DFT results

Formula, Symmetry, Case, Method, Remark, Result, observed
sodium hydrosulfide (NaHS), I4/m, -2.4% (001) biaxial strain, r²SCAN, -, relative change in the (001) interplanar spacing 0.261 %, -
SnSi11, P3m1, with the lattice vectors of GeSi11, PBEsol, -, N(E) within ~0.4 eV of EF 0.109 states/eV per atom, -
palladium diantimonide (PdSb2), Pnnm, "uniaxial ε_[010] = +2.4%, ε⊥ = 0", r²SCAN, -, average nearest-neighbour interatomic distance 2.703 Å; distance from antimony to the closest atom in its first coordination shell 2.703 Å; largest Sb–ligand distance in the first coordination shell 2.895 Å, -
selenium dioxide (SeO2), Aea2, -, HSE06+D3(BJ), -, calculated VBM–CBM gap 2.70 eV, -
cesium bromide (CsBr), P6_3/mmc, with the lattice vectors of CsI, PET-OMat-S (machine-learned potential), without LO-TO splitting, highest optical phonon frequency at Γ 58 cm⁻¹, unstrained CsBr (Pm-3m): highest zone-centre phonon = 76.39 cm⁻¹ (measured phonon dispersion)
BeCd3HgTe5, P1, -, PBEsol, -, average volume per atom 31.3 Å3/atom, -
Sr2BiI, R-3m, -, LDA, -, harmonic mean of the directional hole effective masses 0.314 mₑ, -
InAl3As2Sb2, R3m, -3% (0001) biaxial strain, r²SCAN, -, lowest Γ-point phonon frequency excluding acoustic modes (imaginary reported as negative) 40.96 cm⁻¹, -
Ir2InCd, P4/mmm, -, HSE06, -, average volume per atom 16.5 Å3/atom, -
CaIn2TiO6, R3, -, r2SCAN+D3(BJ), doubtful: it includes the strain energy of another functional's geometry, formation energy per atom -2.59 eV/atom, -
NaLaTe2, R3m, -, PET-MAD-S 1.6 (machine-learned potential), -, lowest Γ-point phonon frequency excluding acoustic modes (imaginary reported as negative) 77.19 cm⁻¹; directionally averaged lattice thermal conductivity κL at 300 K 1.434 W/(m·K); lattice thermal conductivity perpendicular to the c axis at 300 K 1.692 W/(m·K); c-axis κ_lat at 300 K 0.919 W/(m·K); directionally averaged lattice thermal conductivity at 300 K without isotope scattering 1.441 W/(m·K), -
PdMn7, Fm-3m, -, LDA+SOC, -, magnetic moment per atom 2.57 Bohr magnetons per atom, -
BaAl2H2, P-3m1, -, HSE06, -, calculated VBM–CBM gap 0.00 eV, -
cubic rhenium trioxide, -, at p = 3 GPa, SOGGA, without LO-TO splitting, highest optical phonon frequency at Γ 751 cm⁻¹, -
indium(I) sulfide (In2S), Cmcm, "under biaxial strain of -4.5% in the (001) plane, other dimensions fixed", r²SCAN, without LO-TO splitting, highest optical phonon frequency at Γ 221 cm⁻¹, -
ScInCO, R-3m, -, MACE-MPA-0 (machine-learned potential), -, lowest Γ-point phonon frequency excluding acoustic modes (imaginary reported as negative) 46.36 cm⁻¹, -
Pt7Ga, Fm-3m, -, PBEsol+SOC, doubtful: it includes the strain energy of another functional's geometry, formation energy per atom -0.20 eV/atom, -
TaZrCN, Pmm2, -, r2SCAN+D3(BJ)-ATM+SOC, -, N(E) within ~0.2 eV of EF 0.228 states/eV per atom, -
TiTa2Nb3N6, P3m1, -, optPBE-vdW, -, N(E) within ~0.4 eV of EF 0.318 states/eV per atom, -
Ti2Pt2GeSi, P-4m2, -, r²SCAN, -, average volume per atom 17.2 Å3/atom, -
ilmenite-type ZnTiO3, R-3, -, r2SCAN+rVV10, -, average volume per atom 10.2 Å3/atom, -
La3Ga, I4/mmm, -, r²SCAN, -, average volume per atom 29.8 Å3/atom, -
Mg3CdTeS3, R3m, -, PBEsol, -, average volume per atom 25.4 Å3/atom, -
ScAlPAs, P3m1, -, PBEsol, -, Debye temperature ΘD from the average sound velocity 247.4 K, -
TiRu5, Cmmm, -, r²SCAN, without LO-TO splitting, highest optical phonon frequency at Γ 249 cm⁻¹, -
Pt2CuAl, P4/mmm, -, SevenNet-0 (machine-learned potential), -, average volume per atom 14.2 Å3/atom, -
TeAsBr, P3m1, -, r2SCAN+D3(BJ), -, me* 0.25 mₑ, -
PdIr2Si2, P-3m1, -, PBEsol, without LO-TO splitting, highest optical phonon frequency at Γ 360 cm⁻¹, -
Hf2BSe, R3m, -, optB88-vdW, -, N(E) within ~0.2 eV of EF 0.423 states/eV per atom; average band velocity magnitude at EF 4.173 10⁵ m/s, -
Sn3TeS3Se2, Cm, -, r2SCAN+D3(BJ), without LO-TO splitting, highest optical phonon frequency at Γ 308 cm⁻¹, -
MgNi2Sb, Fm-3m, -, PBEsol, -, average volume per atom 14.1 Å3/atom, volume = 13.84 Å³/atom (diffraction)
Y3ZrTi2N6, C2/m, -, r²SCAN, -, N(E) within ~0.4 eV of EF 0.318 states/eV per atom; frequency of the highest optical mode at Γ in the computed cell 602.0 cm⁻¹; alloy formation enthalpy from the R-3m parent compounds YTiN2 and YZrN2 14.02 meV atom⁻¹, -